Computed values

compound & symmetry & case & measured & method & result \\
\hline
SrAu₂Si₂ & I4/mmm & with the lattice vectors of SrCu₂Si₂ & - & DFT (PBEsol) & phonon contribution to the basal-plane electrical resistivity at 300 K 9.819 μΩ·cm; phonon-limited resistivity along the c axis at 300 K 6.043 μΩ·cm; dimensionless electron–phonon coupling λel-ph 0.231; mean free path of electrons at 300 K 18.02 nm \\
BaAlIn₃ & I4mm & - & - & DFT (r2SCAN) & phonon contribution to the basal-plane electrical resistivity at 300 K 16.47 μΩ·cm; phonon-limited resistivity along the c axis at 300 K 49.05 μΩ·cm; dimensionless electron–phonon coupling λel-ph 0.252; mean free path of electrons at 300 K 14.83 nm \\
YTiAl & P4/nmm & - & - & DFT (r2SCAN) & phonon contribution to the basal-plane electrical resistivity at 300 K 88.51 μΩ·cm; phonon-limited resistivity along the c axis at 300 K 96.86 μΩ·cm; dimensionless electron–phonon coupling λel-ph 0.469; mean free path of electrons at 300 K 2.410 nm \\
bcc tantalum & - & +1% strain applied along the [001] axis & unstrained Ta (Im-3m): resistivity = 12.3 μΩ cm (293 K), resistivity = 13.4 μΩ cm (293 K), electron–phonon coupling constant = 0.73 (tunnelling) & DFT (r2SCAN) & phonon contribution to the basal-plane electrical resistivity at 300 K 14.30 μΩ·cm; phonon-limited resistivity along the c axis at 300 K 14.71 μΩ·cm; dimensionless electron–phonon coupling λel-ph 1.021; mean free path of electrons at 300 K 3.345 nm \\
Hf2InC MAX phase & P63/mmc & at 12 GPa & Hf2InC (P63/mmc) at ambient pressure: resistivity = 20 μΩ cm (polycrystal, 295 K), resistivity = 19 μΩ cm (300 K) & DFT (PBEsol) & phonon contribution to the basal-plane electrical resistivity at 300 K 7.930 μΩ·cm; phonon-limited resistivity along the c axis at 300 K 36.51 μΩ·cm; dimensionless electron–phonon coupling λel-ph 0.154; mean free path of electrons at 300 K 17.43 nm \\
LaCd2SnGe & I4mm & - & - & DFT (r2SCAN) & phonon contribution to the basal-plane electrical resistivity at 300 K 48.91 μΩ·cm; phonon-limited resistivity along the c axis at 300 K 25.65 μΩ·cm; dimensionless electron–phonon coupling λel-ph 0.662; mean free path of electrons at 300 K 5.655 nm \\
Y₂GaSb₄ & P4̄m2 & - & - & DFT (r2SCAN) & phonon contribution to the basal-plane electrical resistivity at 300 K 25.61 μΩ·cm; phonon-limited resistivity along the c axis at 300 K 220.4 μΩ·cm; dimensionless electron–phonon coupling λel-ph 0.999; mean free path of electrons at 300 K 8.171 nm \\
Ni₆SnAs & P4/mmm & - & - & DFT (r2SCAN) & phonon contribution to the basal-plane electrical resistivity at 300 K 28.23 μΩ·cm; phonon-limited resistivity along the c axis at 300 K 42.99 μΩ·cm; dimensionless electron–phonon coupling λel-ph 0.228; mean free path of electrons at 300 K 5.927 nm \\
ZrAgCd2 & P4/mmm & on the lattice of ZrAgIn2 & - & DFT (PBEsol) & phonon contribution to the basal-plane electrical resistivity at 300 K 45.00 μΩ·cm; phonon-limited resistivity along the c axis at 300 K 40.02 μΩ·cm; dimensionless electron–phonon coupling λel-ph 0.685; mean free path of electrons at 300 K 2.683 nm \\
NiCuIn₄ & P4/mmm & with the lattice vectors of NiAgIn₄ & - & DFT (PBEsol) & phonon contribution to the basal-plane electrical resistivity at 300 K 6.787 μΩ·cm; phonon-limited resistivity along the c axis at 300 K 7.926 μΩ·cm; dimensionless electron–phonon coupling λel-ph 0.324; mean free path of electrons at 300 K 14.94 nm \\
SrMgCu₂Zn₂ & P3̄m1 & - & - & DFT (r2SCAN) & phonon contribution to the basal-plane electrical resistivity at 300 K 6.336 μΩ·cm; phonon-limited resistivity along the c axis at 300 K 31.28 μΩ·cm; dimensionless electron–phonon coupling λel-ph 0.300; mean free path of electrons at 300 K 14.01 nm \\
MgLaPt & P4/nmm & - & - & DFT (r2SCAN) & phonon contribution to the basal-plane electrical resistivity at 300 K 26.23 μΩ·cm; phonon-limited resistivity along the c axis at 300 K 71.06 μΩ·cm; dimensionless electron–phonon coupling λel-ph 0.491; mean free path of electrons at 300 K 4.965 nm \\
TaRu₅Al₄ & P4/mmm & - & - & DFT (r2SCAN) & phonon contribution to the basal-plane electrical resistivity at 300 K 10.26 μΩ·cm; phonon-limited resistivity along the c axis at 300 K 35.07 μΩ·cm; dimensionless electron–phonon coupling λel-ph 0.350; mean free path of electrons at 300 K 10.05 nm \\
Sc2N & P-3m1 & - & - & DFT (r2SCAN) & phonon contribution to the basal-plane electrical resistivity at 300 K 33.71 μΩ·cm; phonon-limited resistivity along the c axis at 300 K 48.91 μΩ·cm; dimensionless electron–phonon coupling λel-ph 0.360; mean free path of electrons at 300 K 3.962 nm \\
Pt & Fm-3m & +0.75% biaxial strain in the (111) plane & unstrained Pt (Fm-3m): electron–phonon coupling constant = 0.6 (empirical, from tunnelling, Tc and specific heat); unstrained Pt (fcc, Fm-3m): resistivity = 9.83 μΩ cm (273 K), resistivity = 9.83 μΩ cm (293 K) & DFT (PBEsol) & phonon contribution to the basal-plane electrical resistivity at 300 K 8.087 μΩ·cm; phonon-limited resistivity along the c axis at 300 K 7.522 μΩ·cm; dimensionless electron–phonon coupling λel-ph 0.531; mean free path of electrons at 300 K 5.917 nm \\
Ni₆InSb & P6̄m2 & - & - & DFT (r2SCAN) & phonon contribution to the basal-plane electrical resistivity at 300 K 19.81 μΩ·cm; phonon-limited resistivity along the c axis at 300 K 9.434 μΩ·cm; dimensionless electron–phonon coupling λel-ph 0.184; mean free path of electrons at 300 K 10.22 nm \\
Ti4C2AsP & P-6m2 & on the lattice of Ti4C2SbP & - & DFT (PBEsol) & phonon contribution to the basal-plane electrical resistivity at 300 K 48.15 μΩ·cm; phonon-limited resistivity along the c axis at 300 K 48.73 μΩ·cm; dimensionless electron–phonon coupling λel-ph 0.696; mean free path of electrons at 300 K 2.991 nm \\
Hf₂TaCN & R3m & with the lattice vectors of Hf₂ZrCN & - & DFT (r2SCAN) & phonon contribution to the basal-plane electrical resistivity at 300 K 43.73 μΩ·cm; phonon-limited resistivity along the c axis at 300 K 26.90 μΩ·cm; dimensionless electron–phonon coupling λel-ph 0.353; mean free path of electrons at 300 K 7.256 nm \\
PtRu & R-3m & - & - & DFT (r2SCAN) & phonon contribution to the basal-plane electrical resistivity at 300 K 14.11 μΩ·cm; phonon-limited resistivity along the c axis at 300 K 11.06 μΩ·cm; dimensionless electron–phonon coupling λel-ph 0.690; mean free path of electrons at 300 K 3.769 nm \\
VW₃ & P4/mmm & - & - & DFT (r2SCAN) & phonon contribution to the basal-plane electrical resistivity at 300 K 4.385 μΩ·cm; phonon-limited resistivity along the c axis at 300 K 4.358 μΩ·cm; dimensionless electron–phonon coupling λel-ph 0.157; mean free path of electrons at 300 K 25.65 nm \\
Ta3B2S & P63/mmc & - & - & DFT (r2SCAN) & phonon contribution to the basal-plane electrical resistivity at 300 K 20.20 μΩ·cm; phonon-limited resistivity along the c axis at 300 K 31.55 μΩ·cm; dimensionless electron–phonon coupling λel-ph 0.415; mean free path of electrons at 300 K 7.796 nm \\
Y₃NiGa₃Si₂ & P6̄2m & - & - & DFT (r2SCAN) & phonon contribution to the basal-plane electrical resistivity at 300 K 43.20 μΩ·cm; phonon-limited resistivity along the c axis at 300 K 49.48 μΩ·cm; dimensionless electron–phonon coupling λel-ph 0.513; mean free path of electrons at 300 K 5.239 nm \\
TiCu₂Al & P4/mmm & - & - & DFT (PBEsol) & phonon contribution to the basal-plane electrical resistivity at 300 K 40.55 μΩ·cm; phonon-limited resistivity along the c axis at 300 K 15.83 μΩ·cm; dimensionless electron–phonon coupling λel-ph 0.452; mean free path of electrons at 300 K 3.671 nm \\
SrCu₂Si & P6₃/mmc & - & - & DFT (r2SCAN) & phonon contribution to the basal-plane electrical resistivity at 300 K 11.57 μΩ·cm; phonon-limited resistivity along the c axis at 300 K 39.42 μΩ·cm; dimensionless electron–phonon coupling λel-ph 0.339; mean free path of electrons at 300 K 10.79 nm \\
LaZr₃Al₈ & P3m1 & - & - & DFT (r2SCAN) & phonon contribution to the basal-plane electrical resistivity at 300 K 43.19 μΩ·cm; phonon-limited resistivity along the c axis at 300 K 50.43 μΩ·cm; dimensionless electron–phonon coupling λel-ph 0.212; mean free path of electrons at 300 K 7.578 nm \\
Zr₄N₂TeSe & P6̄m2 & - & - & DFT (r2SCAN) & phonon contribution to the basal-plane electrical resistivity at 300 K 30.54 μΩ·cm; phonon-limited resistivity along the c axis at 300 K 49.65 μΩ·cm; dimensionless electron–phonon coupling λel-ph 0.585; mean free path of electrons at 300 K 4.718 nm \\
HfZrAsP & P63mc & - & - & DFT (r2SCAN) & phonon contribution to the basal-plane electrical resistivity at 300 K 22.64 μΩ·cm; phonon-limited resistivity along the c axis at 300 K 36.28 μΩ·cm; dimensionless electron–phonon coupling λel-ph 0.177; mean free path of electrons at 300 K 12.39 nm \\
MgZrAu2 & P63/mmc & - & - & DFT (r2SCAN) & phonon contribution to the basal-plane electrical resistivity at 300 K 73.09 μΩ·cm; phonon-limited resistivity along the c axis at 300 K 68.50 μΩ·cm; dimensionless electron–phonon coupling λel-ph 0.337; mean free path of electrons at 300 K 5.959 nm \\
InAuNiSn & P3m1 & - & - & DFT (r2SCAN) & phonon contribution to the basal-plane electrical resistivity at 300 K 6.969 μΩ·cm; phonon-limited resistivity along the c axis at 300 K 19.51 μΩ·cm; dimensionless electron–phonon coupling λel-ph 0.414; mean free path of electrons at 300 K 11.37 nm \\
SrPtGa₂Si & I4mm & - & - & DFT (r2SCAN) & phonon contribution to the basal-plane electrical resistivity at 300 K 19.65 μΩ·cm; phonon-limited resistivity along the c axis at 300 K 21.17 μΩ·cm; dimensionless electron–phonon coupling λel-ph 0.517; mean free path of electrons at 300 K 7.093 nm \\
platinum monogermanide & R3̄m & - & - & DFT (PBEsol) & phonon contribution to the basal-plane electrical resistivity at 300 K 7.837 μΩ·cm; phonon-limited resistivity along the c axis at 300 K 10.58 μΩ·cm; dimensionless electron–phonon coupling λel-ph 0.461; mean free path of electrons at 300 K 11.50 nm \\
V₄ZnAlC₂ & P6̄m2 & - & - & DFT (r2SCAN) & phonon contribution to the basal-plane electrical resistivity at 300 K 38.84 μΩ·cm; phonon-limited resistivity along the c axis at 300 K 91.82 μΩ·cm; mean free path of electrons at 300 K 3.871 nm \\